Calculated properties

[r²SCAN] Na2TaAsO6 in Fm-3m: energy of formation = -2.2 eV/atom
[r2SCAN+U+rVV10] cubic potassium manganese trichloride: holes' least distance to the next band, among the states near their edge = 0.00 eV, hole mass in the lightest direction = 2.50 mₑ, hole mass in the heaviest direction = 2.50 mₑ, holes' distance to the next band at their edge = 0.00 eV
[r²SCAN] cubic MoC in Fm-3m: density = 8.65 g/cm³, energy above competing phases = 319 meV/atom, cohesive energy = 6.46 eV/atom, states at Fermi level = 0.58 per eV per atom; vs experiment: density = 9.15 g/cm³ (fcc)
[HSE06+D3] molybdenum sulfoselenide in P-3m1: calculated band gap = 1.0 eV; vs experiment: MoSeS (Janus 1H monolayer, P3m1): optical gap = 1.75 eV (monolayer, 77 K, photoluminescence)
[GGA-PBEsol] AcOsN2 in P4/mmm: energy of formation = -0.8 eV/atom
[a learned potential, harmonic, on a structure that the potential relaxed and DFT didn't] Ca3B2N4 in R-3m: lowest optical phonon at Γ (negative if imaginary) by a learned potential = 86 cm⁻¹, highest phonon at Γ without the LO shift by a learned potential = 1760 cm⁻¹, lowest phonon among the waves that double the cell (negative if imaginary) by a learned potential = 66 cm⁻¹, most imaginary phonon (negative, or 0 if there is none) by a learned potential = 0 cm⁻¹, top of the phonon spectrum by a learned potential = 1829 cm⁻¹, mean phonon frequency by a learned potential = 467 cm⁻¹
[r2SCAN+rVV10] zirconium(I) chloride in P4/nmm: energy of formation = -1.0 eV/atom; vs experiment: ZrCl (R-3m): formation enthalpy = -63 kcal/mol (single crystal, 298.15 K)
[r2SCAN, quasi-harmonic to first order] cerium disulfide in Fm-3m: mean linear thermal expansion at 300 K by r2SCAN = 11.6 10⁻⁶/K, mean linear thermal expansion from 300 to 1000 K by r2SCAN = 12.2 10⁻⁶/K, mean Grüneisen parameter at 300 K by r2SCAN = 1.72
[a calculation of effective masses (r2SCAN on HSE06's structure, without spin-orbit coupling)] Ga4AlSbP4 in Cm: hole mass in the lightest direction = 0.12 mₑ, hole mass in the heaviest direction = 18.14 mₑ, holes' distance to the next band at their edge = 1.29 eV, electrons' least distance to the next band, among the states near their edge = 0.16 eV, holes' least distance to the next band, among the states near their edge = 0.43 eV, mean mass of the heavier carrier in r2SCAN = 0.35 mₑ
[DD-r2SCANH with spin-orbit coupling] Ag2IF·H2O in P2_1: calculated band gap = 2.9 eV
[r2SCAN+rVV10] LuBC in Cmcm: volume = 12 Å³/atom
[r²SCAN] ferroelectric orthorhombic zirconium(IV) oxide: density = 5.99 g/cm³, energy above competing phases = 17 meV/atom, cohesive energy = 7.52 eV/atom; vs experiment: ZrO2 (P21/c): cohesive energy = 7.59 eV per atom (atomization enthalpy at 298 K, from measured heats, thermochemical cycle); ZrO2 (phase not stated): density = 5.9 g/cm³ (ceramic, printed as specific gravity)